First-principles data

ErNi2Sn2 (P21/m) / r²SCAN / calculated density: 9.20 g/cc / energy relative to competing phases: 37 meV per atom / density of states at the Fermi level: 0.47 per eV per atom
BaGe4O9 (P-6c2) / r²SCAN / mean atomic volume: 14.2 A^3/atom [lab value: BaGe4O9 (P3): volume 13.17 Å³/atom (diffraction)]